manganese(II) telluride (No. 194), at 4 GPa by DFT (PBE) => mean Fermi velocity ⟨v_F⟩ 3.157 10⁵ m/s, highest spin magnetic moment among all atomic sites 3.659 Bohr magnetons; vs experiment: MnTe (P63/mmc): ordered moment = 4.62 μB (for Mn, at 2 K, by neutron diffraction, on a single crystal)
bismuth(I) iodide (No. 194) by DFT (LDA) => mean Fermi velocity ⟨v_F⟩ 4.517 10⁵ m/s
MnHgPI (No. 156) by DFT (r2SCAN) => mean Fermi velocity ⟨v_F⟩ 2.796 10⁵ m/s, highest spin magnetic moment among all atomic sites 3.505 Bohr magnetons
Mn2SeTe (No. 156) by DFT (PBEsol) (remark: not the ground state) => mean Fermi velocity ⟨v_F⟩ 1.641 10⁵ m/s, highest spin magnetic moment among all atomic sites 4.234 Bohr magnetons